WC predicts that tetragonal ZnRu2W [P4/mmm] has an energy of formation of -0.09 eV per atom.
evGW@r2SCAN predicts that rhombohedral Al3GaN4 [R3m] (+2% (0001) biaxial strain) has a calculated smallest direct gap of 4.994 eV. In experiments on Al3GaN4 (alloy, P63mc), the band gap is 5.2 eV (film, doped, 295 K, photoluminescence).
r²SCAN predicts that monoclinic Mg4GeSe2S3 [Cm] has an energy of formation of -1.28 eV per atom.
HSE06 predicts that tetragonal AgKC2 [P4/mmm] has a volume of 24.7 Å³ per atom.
HSE06 predicts that tetragonal CuNa2SbS4 [I-42m] has a lattice constant a of 5.519 Å, a lattice constant c of 12.98 Å, a density of 3.021 g/cm³ and a mean distance to the nearest neighbour of 2.451 Å.
HSE06 predicts that cubic AlPdCuZr [F-43m] has a density of states within about 0.2 eV of the Fermi level of 0.274 states/eV per atom and a mean Fermi velocity of 5.555 10⁵ m/s.
LDA gives rhombohedral HfSc2MgO6 [R-3] a lowest optical phonon at the zone centre (negative if imaginary) of 136.4 cm⁻¹.
DD-RSH-CAM gives rhombohedral Sc2MgO4 [R3m] (at the lattice parameters of MgGa2O4) a calculated band gap of 7.93 eV.
HSE06 gives orthorhombic AlGaCuIr [Cmme] a calculated band gap of 0.00 eV.
LDA gives tetragonal MgC2 [P42/mnm] (+1% (001) biaxial strain, out-of-plane dimension fixed) a calculated smallest direct gap of 2.713 eV.
r²SCAN predicts that tetragonal Mo2SrSi2C [P4/mmm] (applied [100]–[001] shear of +2.4%) has a mean distance to the nearest neighbour of 2.360 Å, a shortest distance from Si to its first shell of neighbours of 2.523 Å and a longest distance from Si to its first shell of neighbours of 2.627 Å.
HSE06 predicts that rhombohedral MgSrSSe [R3m] has a calculated band gap of 3.42 eV.
r2SCANh predicts that rhombohedral LaLiS2 [R3m] has a calculated band gap of 3.23 eV.
MS-PBEl gives Sc2O [P63mc] an energy of formation of -1.88 eV per atom.
r²SCAN gives cubic Ta2Ca2O7 [Fd-3m] (-1.5% strain applied along the [111] axis) a lattice constant a of 10.40 Å, a density of 6.540 g/cm³, a mean distance to the nearest neighbour of 2.043 Å, a shortest distance from O to its first shell of neighbours of 1.958 Å, a longest distance from O to its first shell of neighbours of 2.257 Å and a mean transverse strain of 0.324 %. Measurements on unstrained Ta2Ca2O7 (pyrochlore, Fd-3m) find a = 10.42 Å.
r²SCAN gives tetragonal YCuGeS4 [I-4] (remark: doubtful: it relaxed to a cell whose proportions differ from the given one's by over 8%) a lowest optical phonon at the zone centre (negative if imaginary) of 59.42 cm⁻¹, a mean electronic relative permittivity of 6.766 and a long-wavelength refractive index (mean over directions) of 2.601.
r²SCAN gives rhombohedral W5Nb2 [R-3m] a density of states within about 0.2 eV of the Fermi level of 0.374 states/eV per atom.
r²SCAN gives tetragonal Zn2AgMg [I4/mmm] a lowest optical phonon at the zone centre (negative if imaginary) of 113.9 cm⁻¹, a resistivity from phonons at 300 K (in the basal plane) of 6.263 μΩ cm, a resistivity from phonons at 300 K (along c) of 11.19 μΩ cm, an electron-phonon coupling constant λ of 0.351 and an electrons' mean free path at 300 K of 15.70 nm.
HSE06 gives tetragonal NiCa2 [I4/mcm] (at the lattice parameters of Ca2Rh) a calculated band gap of 0.00 eV.
HLE16 gives cubic Mg4SiGeO8 [F-43m] a calculated smallest direct gap of 4.878 eV.
r²SCAN predicts that tetragonal Mg2SSe [I41/amd] (under an applied pressure of 2 GPa) has a lattice constant a of 5.298 Å, a lattice constant c of 10.58 Å, a density of 3.571 g/cm³, a mean distance to the nearest neighbour of 2.584 Å and a mean distance from the Mg site to its 6 nearest neighbours of 2.648 Å.
PET-OMat-S (machine-learned potential) predicts that Sn3Ge5 [P-43m] has a lowest optical phonon at the zone centre (negative if imaginary) of 44.82 cm⁻¹.
r2SCAN+D3(BJ) gives triclinic SnAl2Si3O11 [P1] a static permittivity of 5.7.
PBEsol predicts that cubic W3FeV4 [Im-3m] has a volume of 13.5 Å³ per atom.
MS2 gives hexagonal NaRbS [P-6m2] an energy of formation of -1.08 eV per atom.
PBEsol gives tetragonal MoWN [P4/nmm] (at the lattice parameters of VMoN) a lowest optical phonon at the zone centre (negative if imaginary) of 112.7 cm⁻¹.
HSE06+D3 predicts that CdI2-type HfSe2 (-1.6% strain applied along the [1-100] axis) has a mean transverse strain of 0.269 %.
PET-OMat-S (machine-learned potential) gives rhombohedral MgSnSbBi [R3m] a shear modulus (Hill average) of 7.39 GPa, a Young's modulus (Hill average) of 20.45 GPa, an elastic constant C11 of 45.16 GPa, an elastic constant C12 of 32.03 GPa, an elastic constant C13 of 20.02 GPa and an elastic constant C33 of 36.90 GPa.
r²SCAN gives orthorhombic CuIrHf [Cmcm] (-2.25% (010) biaxial strain) a lowest optical phonon at the zone centre (negative if imaginary) of 85.72 cm⁻¹.
GLLB-SC predicts that rhombohedral Li4NCl [R-3m] (+1% (0001) biaxial strain, out-of-plane dimension fixed) (remark: doubtful) has a mean electron mass of 0.46 electron masses.
r²SCAN gives hexagonal SnZn2Ba2As [P-6m2] a density of states within about 0.2 eV of the Fermi level of 0.728 states/eV per atom, a Drude plasma energy (mean over directions) of 3.073 eV, a Drude plasma energy (in the basal plane) of 3.683 eV, a Drude plasma energy (along c) of 1.095 eV, a resistivity times mean free path, ρλ (mean over directions) of 20.54 10⁻¹⁶ Ω m² and a resistivity times mean free path, ρλ (in the basal plane) of 14.67 10⁻¹⁶ Ω m².
PBEsol predicts that ST12 Ge (applied [110]–[001] shear of +3.38%) (remark: doubtful) has a mean electronic relative permittivity of 37.81 and a long-wavelength refractive index (mean over directions) of 6.149. Experimentally, unstrained Ge (diamond, Fd-3m) has an electronic permittivity of 16 (298 K) and a refractive index of 4 (298 K).